Calculated properties

Co2SnZr2 (space group P4/mbm, #127) by DFT (PBE) -> ρ_calc 8.16 g/cm³, formation energy ΔEcp relative to the most competing phases 11 meV/atom, cohesive energy per atom 5.55 eV atom⁻¹, density of states at the Fermi level 0.85 per eV per atom
FeRu4Sc2Ti (space group I41/amd, #141) by r2SCAN meta-GGA -> max. atomic moment 3.32 μB, saturation magnetic polarisation Js 0.00 T, absolute value of the spin polarization at EF 0.0 %, energetic preference for ferromagnetism over the lowest-lying alternative ordering -5 meV per magnetic atom
HLiO (space group P4/nmm, #129) by r2SCAN+rVV10 -> ρ_calc 1.56 g/cm³, formation energy ΔEcp relative to the most competing phases 7 meV/atom, cohesive energy per atom 3.93 eV atom⁻¹ [expt.: density = 1.45 g/cm³ (298 K), cohesive energy = 1111.1 kJ/mol (standard enthalpy of atomisation at 298 K)]
Cl6I3Mo (space group R-3, #148) by r2SCAN+U+rVV10 -> ρ_calc 3.71 g/cm³
CrNiRh (space group Imma, #74) by r2SCAN meta-GGA -> max. atomic moment 2.77 μB, saturation magnetic polarisation Js 0.00 T, absolute value of the spin polarization at EF 0.0 %, energetic preference for ferromagnetism over the lowest-lying alternative ordering -193 meV per magnetic atom
CrF6MnNa (space group P42nm, #102) by r2SCAN+U -> current spin polarization along the optimal direction 0.0 %, largest altermagnetic band splitting 0.00 eV, mean altermagnetic spin-splitting energy ⟨ΔE⟩ 0.000 eV, energy gain of the most stable altermagnetic configuration over the lowest non-altermagnetic one -3.4 meV per magnetic atom
K2LiAlN2 (space group Ibam) by r2SCAN meta-GGA -> E_f -0.56 eV atom⁻¹
LiSe2Y (space group I41/amd, #141) by HSE06 hybrid DFT -> theoretical direct band gap 2.38 eV
FeCrO2(OH)2 (space group Pm) by r2SCAN+U -> ρ_calc 4.45 g/cm³, formation energy ΔEcp relative to the most competing phases 6 meV/atom
CoLuZr2 (space group Cmcm, #63) by DFT (PBEsol) -> average volume per atom 20.1 Å³/atom
LaOsP (space group P4/nmm, #129) by DFT (PBE) -> average volume per atom 22.4 Å³/atom
InPd6Sm (space group I4/mmm, #139) by DFT (PBEsol) -> E_f -0.64 eV atom⁻¹
Cd3Se4Tl2 (space group P42/nnm, #134) by r2SCAN+rVV10 -> net magnetization 0.00 μB per atom
Hf2Mn4Si3 (space group Amm2, #38) by r2SCAN meta-GGA -> ρ_calc 8.22 g/cm³, cohesive energy per atom 4.93 eV atom⁻¹, density of states at the Fermi level 0.428 per eV per atom
RbSbTe2 (space group R-3m) by r2SCAN meta-GGA -> average volume per atom 37.7 Å³/atom
AuBiSr (space group P63mc, #186) by r2SCAN meta-GGA -> average volume per atom 29.9 Å³/atom [expt.: AuBiSr (P63/mmc): volume = 28.80 Å³/atom (diffraction)]